Calculated properties

Crystal  Symmetry  Case  Theory  Remark  Result  measured
orthorhombic Al₂AsSb  Pmm2  -  PET-MAD-S 1.6 (machine-learned potential)  -  lowest q = 0 optical phonon frequency ν_opt (minus sign if imaginary) 52.51 cm^-1; κ_l,avg (300 K) 26.17 W/(m·K); isotropic average of the lattice thermal conductivity tensor at room temperature in the absence of isotopic disorder 26.54 W/(m·K)  -
tetragonal HfPd₆In  P4/mmm  -  PET-OMat-S (machine-learned potential)  without LO-TO splitting  maximum zone-center phonon frequency (no LO-TO splitting) 188 cm^-1  -
tetragonal La₂Co₂GeSi  P4mm  -  PBEsol+SOC  -  average DOS within approximately ±0.2 eV of the Fermi level 0.586 states/eV per atom; highest spin moment of any atom 0.492 Bohr magnetons; largest magnitude of the atomic orbital moment μ_L 0.022 Bohr magnetons  -
orthorhombic Na₃TlI₄  Cmmm  -  PET-MAD-S 1.6+D3(BJ) (machine-learned potential)  -  G_VRH 8.65 GPa; E_VRH 22.50 GPa; Poisson's ratio (Hill) 0.301; polycrystalline P-wave velocity 2.554 km/s; transverse acoustic velocity v_T in polycrystalline form 1.363 km/s; θ_D from the mean sound velocity 138.8 K  -
tetragonal HfZrCu₂  P4mm  -  r²SCAN  -  bulk resistivity at room temperature 19.5 uOhm cm  -
monoclinic La₄C₄SO₃  Cm  -  r²SCAN  doubtful: the cell and its end members may not have kept one structure  ΔH_mix relative to LaCO (C2/m) and LaCS (C2/m) 94.24 meV/atom  -
wurtzite BAs  P6₃mc  at 16 GPa  HSE06+BSE  -  n at 589 nm including e–h interaction 3.245  BAs (F-43m) at ambient pressure: refractive index 3.02 (single crystal, at 778 nm, Brewster angle)
orthorhombic Al₃GaN₂As₂  Amm2  -  vdW-DF2  -  average volume per atom 17.2 A^3/atom  -
tetragonal BaCaBiF  P4/nmm  -  r²SCAN+SOC  -  average volume per atom 30.5 A^3/atom  -
In3AlN2SbP  Cm  -  optB88-vdW  -  average DOS within approximately ±0.4 eV of the Fermi level 0.118 states/eV per atom  -
monoclinic ZnAl₂Se₃S  Cm  -  HSE  doubtful: it includes the strain energy of another functional's geometry  ΔH_mix relative to ZnAl₂Se₄ (P4̄2m) and ZnAl₂S₄ (P4̄2m) 4.695 meV/atom  -
cubic MgZn₃Te₄  P4̄3m  -  r²SCAN  -  static ε_r 9.7  -
Cr3Si  Pm-3n  -  HSEsol  -  theoretical E_gap 0.00 eV  band gap 0 eV (A15, metallic, no gap)
monoclinic Ta₃Mo₂WB₆  C2  -  r²SCAN+SOC  -  formation energy from the elements -0.69 eV per atom  -
hexagonal ZrNb₂AlC₂  P6₃/mmc  -  r²SCAN  -  phonon-induced electrical resistivity parallel to the basal plane at room temperature 14.20 uOhm cm; c-axis resistivity due to electron-phonon scattering at room temperature 66.82 uOhm cm; EPC constant λ 0.275; conduction-electron mean free path at room temperature 10.49 nm  -
trigonal PbCdSnS₃  P3m1  -1.5% equibiaxial strain in (0001)  HISS  without LO-TO splitting  maximum zone-center phonon frequency (no LO-TO splitting) 267 cm^-1  -
monoclinic Au₂P₂Se₃O  Cm  -  HSE06+D3(BJ)  -  theoretical E_gap 0.00 eV  -
Na2AcYTe3S  Pm  -  rVV10  doubtful: it includes the strain energy of another functional's geometry  ΔH_mix relative to Na₂AcYS₄ (P2/m) and Na₂AcYTe₄ (P2/m) 37.52 meV/atom  -
PbGeSn2S3Se  Pm  -  SOGGA  -  formation energy from the elements -0.40 eV per atom  -
cubic YTiInGa  F4̄3m  in the YScInGa lattice  PBEsol+SOC  -  average DOS within approximately ±0.2 eV of the Fermi level 1.200 states/eV per atom; highest spin moment of any atom 0.924 Bohr magnetons; largest magnitude of the atomic orbital moment μ_L 0.050 Bohr magnetons  -
orthorhombic InB₄N₅  Imm2  -  vdW-DF-cx  -  theoretical minimum direct band gap 2.187 eV  -
BaCa2Mg  Fm-3m  -  HSE  -  theoretical E_gap 0.00 eV  -
rhombohedral BeCd₃S₂Se₂  R3m  +0.5% equibiaxial strain in (101̄0)  r²SCAN  doubtful  direction-averaged optical dielectric constant 5.831; mean long-wavelength refractive index 2.415  -
Rb3AlGa2O6  C2/m  -  HSE  -  theoretical minimum direct band gap 5.110 eV  -